Calculated properties

## Au2O(SeO3)2 (Pba2)
HSE06 results
calculated direct band gap: 3.00 eV
calculated energy gap including spin-orbit interaction: 3.04 eV

## NbV2B4 (niobium vanadium boride) (Immm), (112)-oriented surface
r²SCAN results
surface energy: 2.86 J/m^2

## Nb6GaC4 (niobium gallium carbide) (Cmcm)
phonons alone in PBEsol, at 300 K results
electron mean free path λ (300 K): 4.4 nm

## LuPt2Si2 (I4/mmm)
r²SCAN results
formation energy: -1.02 eV atom⁻¹

## LiRhSnO4 (lithium rhodium tin oxide) (Imma)
HSE06 results
V/N: 11.6 Å³/atom

## Ba2CoGe2O7 (P-421m)
r2SCAN+U+rVV10 results
modulus of elasticity in shear: 34 GPa
tensile modulus: 89 GPa

## BaPtIn2 intermetallic (Cmcm)
r²SCAN results
modulus of elasticity in shear: 25 GPa
tensile modulus: 64 GPa

## Zn2PN3 (Cmc21), temperature: 300, grain: 20, mass of: Zn, mass: 24.3
Boltzmann equation in r2SCAN, with Zn's mass set to 24.3 results
directionally averaged κL at 300 K from the r2SCAN phonon BTE with one element's mass altered: 42.27 W/mK
lattice thermal conductivity along the most conductive direction at 300 K (BTE, r2SCAN, atomic mass of one element changed): 48.17 W/mK
κ_lat along the lowest-conductivity axis (T = 300 K, BTE, r²SCAN, mass of one atomic species changed): 39.30 W/mK
κ_lat anisotropy ratio (max/min) at 300 K from the r2SCAN phonon BTE with mass substitution on a single element: 1.23
direction-averaged κL at 300 K without isotope scattering (r2SCAN phonon BTE, modified atomic mass for one element): 43.06 W/mK
mean relative phonon linewidth at 300 K (BTE, r2SCAN, one element's mass changed): 0.85 %

## CdI2-type hafnium(IV) telluride
r2SCAN+rVV10 results
V/N: 30.9 Å³/atom

## Ca3LaIn4 intermetallic (R-3m), (11-20)-oriented surface
r2SCAN+rVV10 results
surface energy: 0.83 J/m^2

## Bi4Te5S (R-3m), temperature: 300
Boltzmann equation in r2SCAN+rVV10 results
average κL at 300 K (BTE, r2SCAN): 1.54 W/mK
r2SCAN BTE mode-averaged phonon linewidth normalized by frequency at 300 K: 2.77 %
coherence fraction κC/(κP + κC) at 300 K from r2SCAN BTE calculations: 10.15 %

## Zn2TlSb2 (I4cm)
r²SCAN results
formation energy: -0.04 eV atom⁻¹

## V2O3F3 (P1)
r²SCAN results
formation energy: -2.83 eV atom⁻¹

## ThCo2Ni3 intermetallic (Cmmm)
r2SCAN, with independent particles results
extinction coefficient κ of the film at a wavelength of 248 nm: 2.54
refractive index n of the film at 248 nm: 1.83

## CaZr2Rh3 (P4/mmm)
r²SCAN results
bulk modulus K: 114 GPa

## Sc4S3 (Cmmm)
phonons alone in PBEsol, at 300 K results
electron mean free path λ (300 K): 6.2 nm

## Sc5BSe4 (I4/m)
r2SCAN+rVV10 results
D_calc: 4.76 g/cm^3
formation energy ΔEcp relative to the most competing phases: 26 meV/atom
energy of cohesion: 5.47 eV atom⁻¹
density of states at the Fermi level: 0.36 per eV per atom

## chalcopyrite CuAlS2 (I-42d)
r²SCAN results
aa component of the lattice thermal conductivity tensor at 300 K (BTE with r2SCAN force constants): 7.13 W/mK
κ_lat,b (300 K, BTE, r2SCAN): 7.13 W/mK
c-axis lattice thermal conductivity at 300 K from the Boltzmann transport equation with r2SCAN: 6.90 W/mK
MFP below which phonons contribute 50% of κ_lat at 300 K (r²SCAN, BTE): 318.9 nm
direction-averaged phonon thermal conductivity of the isotopically pure crystal at 300 K from the Boltzmann transport equation with r2SCAN: 7.08 W/mK
fractional four-phonon contribution to the inverse lifetime of heat-carrying phonons at 300 K from Boltzmann transport theory at the r2SCAN level: 14.0 %

## Cd2SnO4 (Pbam)
r²SCAN results
r2SCAN-BTE phonon thermal conductivity at 300 K, maximised over all directions: 9.54 W/mK

## NbMoB (niobium molybdenum boride) (Cmcm)
G₀W₀@r2SCAN results
inelastic lifetime τ of 2 eV electrons in the G0W0 approximation: 12.4 fs
electron IMFP at 2 eV (G0W0): 5.4 nm
electron IMFP at 5 eV (G0W0): 1.2 nm
hot-hole lifetime at 2 eV (G0W0): 12.2 fs
G0W0 hole inelastic mean free path at 2 eV: 4.3 nm

## ErNiSn intermetallic (Pnma)
r2SCAN, for the best-conducting or the mean polarisation results
remark: above a zero of ε1 at 1.23 eV that is too damped to count
lowest plasmon energy for the most conductive or the average polarisation: 14.91 eV

## Pb2Sb2Te4S (P-3m1)
r2SCAN+rVV10 results
formation energy: -0.32 eV atom⁻¹

## Sr2LaFe2O7 (strontium lanthanum iron oxide) (I4/mmm)
r²SCAN results
bulk modulus K: 150 GPa

## ilmenite sodium metaniobate
optB86b-vdW results
V/N: 12.9 Å³/atom
lab value: volume 12.83 Å³/atom (diffraction)

## Ho4RhIn (F-43m), (511) surface
r²SCAN results
surface energy: 1.27 J/m^2

## RaAg2GeS4 (I222)
r2SCAN+rVV10 results
D_calc: 5.50 g/cm^3
formation energy ΔEcp relative to the most competing phases: -29 meV/atom
energy of cohesion: 3.94 eV atom⁻¹

## Zr2AlN MAX phase
phonons alone in r2SCAN, at 300 K results
electron MFP at 300 K (r²SCAN, incl. SOC correction if any): 7.0 nm
resistivity due to phonon scattering at 300 K, calculated with the r2SCAN functional and any correction for spin-orbit interaction: 24.60 micro-ohm cm

## Ca2NiRhSn2 intermetallic (Pmc21)
the Boltzmann equation for a metal (on r2SCAN's electron-phonon coupling, with PBEsol's spin-orbit correction) results
electron MFP at 300 K (r²SCAN, incl. SOC correction if any): 5.1 nm
ρph(300 K): 46.35 micro-ohm cm
r2SCAN square-wire resistivity ρ (w = 8 nm, T = 300 K, any SOC correction included): 39.6 micro-ohm cm
r2SCAN Drude scattering time τ of electrons at 300 K, including any SOC correction: 11.1 fs
resistivity anisotropy ρ_max/ρ_min (r2SCAN, with any spin-orbit correction): 2.58
r2SCAN electron-phonon resistivity at 300 K in the lowest-resistivity direction, including any SOC correction: 27.81 micro-ohm cm

## 1:2 ordered perovskite barium magnesium niobium oxide
Boltzmann equation in r2SCAN results
coherence fraction κC/(κP + κC) at 300 K from r2SCAN BTE calculations: 10.00 %
κL,max/κL,min at 300 K (r2SCAN, BTE): 1.09
lattice thermal conductivity along the least conductive direction at 300 K (BTE, r2SCAN): 4.87 W/mK
r2SCAN BTE mode-averaged phonon linewidth normalized by frequency at 300 K: 2.10 %
r2SCAN direction-averaged lattice thermal conductivity κL at 300 K: 5.16 W/mK

## perovskite neodymium scandium oxide, gap: own, wavelength: 228, period: 118, width: 35, height: 177
Meep, on r2SCAN results
WGP extinction ratio at 228 nm: 9.1 dB
transmittance of the wire-grid polariser at a wavelength of 228 nm: 24 %

## Hf6ON2 (P-31m)
r²SCAN results
D_calc: 13.51 g/cm^3
formation energy ΔEcp relative to the most competing phases: 40 meV/atom
energy of cohesion: 7.20 eV atom⁻¹
density of states at the Fermi level: 0.64 per eV per atom

## Li3BiS3 (R-3)
HSE06 results
BTE-calculated a-axis lattice thermal conductivity κL at T = 300 K at the HSE06 level: 1.76 W/mK
HSE06 phonon thermal conductivity in the b direction at 300 K from Boltzmann transport theory: 1.76 W/mK
c-axis κl at T = 300 K obtained by solving the BTE at the HSE06 level: 1.62 W/mK
MFP below which phonons contribute 50% of κ_lat at 300 K (HSE06, BTE): 33.1 nm
average isotopically pure lattice thermal conductivity at 300 K (BTE, HSE06): 1.72 W/mK
proportion of heat-carrying phonon scattering due to 4-phonon interactions at 300 K (Peierls-Boltzmann equation, HSE06 hybrid functional): 10.0 %